Computed values

SrO2 (Cmcm) by TPSS → computed smallest direct gap 3.389 eV
2H-germanium by MS-PBEl → volume 23.2 Å³ per atom [experiment: Ge (Fd-3m): volume = 22.63 Å³/atom (298 K, diffraction)]